DFT results

At the DFT-HSE06 level, ZnPS3 [I41, No. 80] shows a calculated VBM–CBM gap of 4.02 eV. Measurements on ZnPS3 (C2/m) find a band gap of 3.5 eV.
At the DFT-r2SCAN level, GeB4O7 [P1, No. 1] shows a calculated smallest direct band-gap energy Eg,dir of 5.45 eV.